1. FeOCl (space group Pmmn), on the r2SCAN+U+rVV10 structure: mTASK calculated direct band gap 2.59 eV
2. cerium(III) vanadate (space group #141): DFT (PBEsol) spin moment at the Ce site 0.68 μB
3. dipotassium tetraborate (space group #2): HSE06 hybrid DFT mean atomic volume 12.1 Å3/atom; vs measured: volume 11.92 Å³/atom (diffraction)
4. GaCl3 (space group C2/m): r2SCAN-L calculated direct band gap 4.41 eV
5. C2GeTi3 MAX phase: vdW-DF3-opt2 (remark: without LO-TO splitting) top zone-centre optical mode 669 cm⁻¹; vs measured: highest zone-centre phonon 664 cm⁻¹ (highest Raman-active mode, A1g, Raman spectroscopy)
6. rock-salt cerium monosulfide: RPBE (remark: in its own antiferromagnetic order) magnetization M 0.00 μB per atom
7. B2 RhSc: optB88-vdW ΔE_f -1.08 eV per atom; vs measured: formation enthalpy -189 kJ/mol
8. trinickel boride (space group #62): rVV10 a-axis length 5.205 Å, unit cell dimension b 6.668 Å, lattice constant c 4.422 Å; vs measured: a = 5.227, b = 6.613, c = 4.39 Å (powder XRD, on the paper's own axes)
9. Ni2TiAl (space group Fm-3m): BLYP spin moment at the Ni site 0.00 μB
10. rock-salt barium monoselenide: LAK TO phonon frequency at Γ 106 cm⁻¹; vs measured: zone-centre TO phonon 100 cm⁻¹
11. ClO3PbV (space group #62): MS2 ΔE_f -1.92 eV per atom
12. Cr5Se8Tl (space group #12): LAK mean atomic volume 22.9 Å3/atom; vs measured: volume 20.76 Å³/atom (diffraction)
13. A15 trichromium silicide: B3LYP calculated bandgap 0.39 eV; vs measured: band gap 0 eV (A15, metallic, no gap)
14. monoclinic magnesium wolframate: PBE0 optical dielectric constant 3.87
15. barium zinc tungstate (space group #225): revPBE (remark: of the electrons alone, at long wavelengths) index of refraction 2.21, birefringence magnitude 0.000
16. cubic GeTe (space group Fm-3m): r2SCAN0 calculated direct band gap 0.79 eV
17. hetaerolite (zinc manganese oxide): revPBE mean atomic volume 11.4 Å3/atom; vs measured: volume 10.80 Å³/atom (diffraction)
18. dwornikite (NiSO4·H2O): HSE06 hybrid DFT rigidity modulus μ of the isotropic aggregate 35.5 GPa, orientation-averaged Young's modulus 89.9 GPa, polycrystalline Poisson's ratio ν 0.266, elastic constant C11 156 GPa, elastic constant C12 67.2 GPa, elastic constant C13 35.9 GPa
19. disodium trititanate (space group #11): MACE-MPA-0 (a learned potential that was trained on PBE), at its own relaxed structure and not DFT's ΔE_f -2.70 eV per atom; vs measured: formation enthalpy -3482 kJ/mol (298 K, Kubaschewski's thermochemical tables)
20. pyrite-type zinc disulfide, structure relaxed at the r²SCAN level: evGW0 calculated bandgap 2.87 eV; vs measured: band gap 2.7 eV
21. diaspore (AlO(OH)) (space group Pnma): AM05 elastic constant C33 270 GPa, elastic constant C44 94.4 GPa, elastic constant C66 128 GPa
22. tetragonal rubidium dihydrogen orthophosphate: revPBE+D3 ΔE_f -1.80 eV per atom; vs measured: formation enthalpy -1562.9 kJ/mol (298 K)
23. potassium metasilicate (space group #14): r2SCANh calculated direct band gap 5.38 eV
24. tetragonal LaC2 (space group I4/mmm): r2SCAN meta-GGA ΔE_f -0.32 eV per atom; vs measured: formation enthalpy -0.246 eV/atom (298 K)